Calculated properties

crystal	symmetry	system	method	result	measured
rhombohedral BTO	-	uniaxially strained by -3% along [0001]	PBEsol	lattice constant a 5.675 Å; lattice constant c 6.732 Å; ρ 6.186 g/cm³; nearest-neighbor distance averaged over all atoms 2.077 Å; shortest center-to-vertex distance in the Ba coordination polyhedron 2.741 Å; d_max from Ba to its first coordination shell 2.838 Å	unstrained BaTiO3 (R3m): a = 5.654, c = 6.953 Å (diffraction); unstrained BaTiO3 (phase not stated): density 6.02 g/cm³ (with 0.45 wt% Fe2O3)
PdNi2	Immm	-	WC	density of electronic states g(E) within roughly 0.2 eV on either side of the Fermi level 1.595 states/eV per atom; mean Fermi speed 2.508 10⁵ m/s; spin polarization ratio near the Fermi energy -80.34 %; highest spin moment of any atom 0.733 Bohr magnetons	-